crystal; symmetry; system; expt.; method; remark; volume per atom [A^3/atom]
cubic zinc telluride; -; -; volume 28.22 Å³/atom (diffraction); PBE; -; 29.5
GaAl3N4; P-43m; at 4 GPa; -; r2SCAN; -; 10.6
MoSi2-type Zr2Pd; I4/mmm; -; volume 19.87 Å³/atom (diffraction); r2SCAN+rVV10; -; 19.8
TiRuIrAl; P4mm; +1.2% biaxial strain in the (110) plane; -; MACE-MPA-0 (machine-learned potential); -; 14.4
Li2Ag4CoO4; P42/nmc; -; -; PBE+U; -; 12.7
ZrGe2SiO8; Imm2; at 4 GPa; -; CHGNet 0.3.0 (machine-learned potential); -; 10.0
MgZn5O6; Cm; +1.2% uniaxial strain along [001]; -; PBE; -; 12.4
Mn2NiAuAs2; R3m; -; -; PET-OMat-S (machine-learned potential); -; 17.4
ZrW3Si4; Pmm2; -0.5% uniaxial strain along [010]; -; PBEsol; -; 15.3
Gd3CuSiS7; P63; -; -; PBE+U; -; 20.8
Hf2NiCu; Amm2; -0.5% biaxial strain in the (001) plane; -; SevenNet-0 (machine-learned potential); -; 16.7
CoAgCu2; R3m; -; -; EAM (force field); -; 13.3
SnSi4C5; Cm; -; -; r2SCAN; -; 11.3
Ga3AlN4; P3m1; +2% biaxial strain in the (0001) plane; -; GFN1-xTB (tight binding); -; 13.2
tin diselenide (SnSe2); I-42d; -; SnSe2 (P-3m1): volume 25.64 Å³/atom (diffraction); PET-MAD-S 1.6+D3(BJ) (machine-learned potential); doubtful: it relaxed to a cell whose proportions differ from the given one's by over 8%; 30.0
Ga3AlAs4; Pm; +1% biaxial strain in the (001) plane; -; PET-OMAD-S (machine-learned potential); -; 23.1